Calculated properties

crystal & space group & case & experiment & functional & remark & result \\
\hline
hexagonal MoReTe4 & P-6m2 & - & - & r2SCAN+rVV10 & - & volume 26.1 Å³/atom \\
monoclinic NaS8 & Cm & under an applied pressure of 1.5 GPa & - & DFT (PBEsol) & - & volume 22.0 Å³/atom \\
orthorhombic GaB3N2As2 & Pmm2 & - & - & r2SCAN+D3(BJ) & doubtful: the gap is so narrow that the bands may be inverted & electron effective mass 0.07 m_e \\
CuMoO4 & Cmcm & +2.4% uniaxial strain along [100] & - & GW (G0W0@HSE06) & - & calculated band gap 5.07 eV \\
orthorhombic Rb2PbTe2 & Ibam & - & - & hybrid DFT (HSE06) & - & longest distance from Te to its first shell of neighbours 3.149 Å \\
monoclinic molybdenum(VI) oxide & Cc & - & MoO3 (Pnma): volume = 12.69 Å³/atom (diffraction) & TPSS & doubtful & volume 14.5 Å³/atom \\
cubic VCd12 & Im-3 & - & - & AM05 & - & density of states within about 0.4 eV of the Fermi level 0.492 states/eV per atom; spin polarisation near the Fermi level 16.60 %; largest spin moment on one atom 2.579 μB \\
hexagonal LaCuGe & P-6m2 & lattice parameters set to UCuGe values & - & DFT (PBEsol) & - & mean distance to the nearest neighbour 2.582 Å; mean distance from the La site to its 12 nearest neighbours 3.026 Å \\
Pt3S3TeSe2 & Cm & +0.8% biaxial strain in the (001) plane & - & DFT (PBEsol) & - & volume 20.5 Å³/atom \\
Ba3Be3As2PH3 & R3 & +2.4% biaxial strain in the (10-10) plane & - & DFT (PBEsol) & doubtful: two programs disagree under PBEsol & hole mass (harmonic mean over directions) 0.882 m_e; energy relative to the unstrained cell 7.323 meV/atom \\
Ca2Zn5Al2 & P4/mmm & - & - & DFT (LDA) & - & volume 17.7 Å³/atom \\
tetragonal LiMgIr8Zn2Ga4 & I4/mmm & - & - & MACE-MPA-0 (machine-learned potential) & - & shear modulus (Hill average) 91.32 GPa; Young's modulus (Hill average) 239.0 GPa; elastic constant C11 311.0 GPa; elastic constant C12 157.6 GPa; elastic constant C13 157.3 GPa; elastic constant C33 306.6 GPa \\
tetragonal Au4Ge & P4/nbm & - & - & HSEsol & - & density of states within about 0.2 eV of the Fermi level 0.146 states/eV per atom \\
trigonal AlB5N6 & P3m1 & (10-10) biaxial strain, ε = -3.6% & - & TPSS & - & calculated band gap 3.41 eV \\
rhombohedral Ti3MoSi4C8 & R3m & under an applied pressure of 6 GPa & - & LAK & - & calculated band gap 0.00 eV \\
tetragonal CHN & I4mm & under an applied pressure of 1 GPa & - & r2SCAN+rVV10 & - & electron effective mass 1.48 m_e \\
Pb2Mg6Se4Te3S & Fmm2 & - & - & hybrid DFT (HSE06) & - & formation energy -1.01 eV/atom \\
monoclinic HfTaTi2O8 & C2/m & - & - & DFT (r2SCAN) & - & volume 11.4 Å³/atom \\
orthorhombic LuSe2 & Pmmn & +3% axial strain in the [100] direction & - & DFT (r2SCAN) & - & volume 22.5 Å³/atom \\
orthorhombic TaMnIrNi & Pmmm & lattice parameters set to VMnIrNi values & - & DFT (PBEsol) & - & magnetic moment 0.28 μB/atom \\
Y3TaO7 & Cmcm & - & Y3TaO7 (C2221): volume = 13.17 Å³/atom (diffraction) & DFT (PBEsol) & - & volume 13.0 Å³/atom \\
monoclinic Mn5Fe & Cm & (100) biaxial strain, ε = -0.8% & - & DFT (PBEsol) & - & volume 10.1 Å³/atom \\
trigonal Ga4N2AsSb & P3m1 & - & - & WC & - & calculated band gap 0.00 eV \\
monoclinic ordered Sc3As2Te0.5S0.5 & C2/m & - & - & vdW-DF3-opt2 & - & density of states within about 0.4 eV of the Fermi level 0.366 states/eV per atom \\